1. WSeTe (P-6m2): DFT (LDA) (remark: doubtful: it includes the strain energy of another functional's geometry) ΔH<sub>f</sub> -0.30 eV atom⁻¹
2. sphalerite zinc telluride, +2.25% (001) biaxial strain: DFT-PBEsol (remark: without LO-TO splitting) highest Γ-point phonon frequency 175 1/cm [experimental value: unstrained ZnTe (zinc blende, F-43m): highest zone-centre phonon = 177 cm⁻¹ (single crystal, 300 K, off-resonance Raman)]
3. TiSi<sub>3</sub>C<sub>4</sub> (R3m): GFN1-xTB (tight binding) hole effective mass (harmonic mean over directions) 1.185 m₀, shear modulus (VRH average) 92.59 GPa, E<sub>VRH</sub> 239.1 GPa, elastic stiffness coefficient c<sub>11</sub> 365.9 GPa, elastic stiffness coefficient c<sub>12</sub> 130.0 GPa
4. rock-salt yttrium monobismuthide (Fm-3m): DFT-PBEsol (remark: without LO-TO splitting) highest Γ-point phonon frequency 147 1/cm
5. Sr<sub>2</sub>InMnO<sub>5</sub>F (Pmmm): MACE-MPA-0 (machine-learned potential) (remark: not the ground state) atomic volume 13.5 Å³ per atom
6. KSbO<sub>2</sub> (R-3m): DFT-PBEsol shear modulus (VRH average) 38.68 GPa, E<sub>VRH</sub> 99.71 GPa, elastic stiffness coefficient c<sub>11</sub> 142.9 GPa, elastic stiffness coefficient c<sub>12</sub> 56.12 GPa, elastic stiffness coefficient c<sub>13</sub> 48.91 GPa, elastic stiffness coefficient c<sub>33</sub> 118.5 GPa
7. SnCdTe<sub>2</sub> (P4/nmm), at 4 gigapascals: rev-vdW-DF2 volumetric mass density 7.216 g/cc, mean nearest-neighbor separation 2.986 angstrom, average Cd-site bond length (3 nearest neighbors) 2.996 angstrom
8. In<sub>6</sub>PAs<sub>2</sub>Sb<sub>3</sub> (Cm), -1% (100) biaxial strain: DFT-r2SCAN atomic volume 25.9 Å³ per atom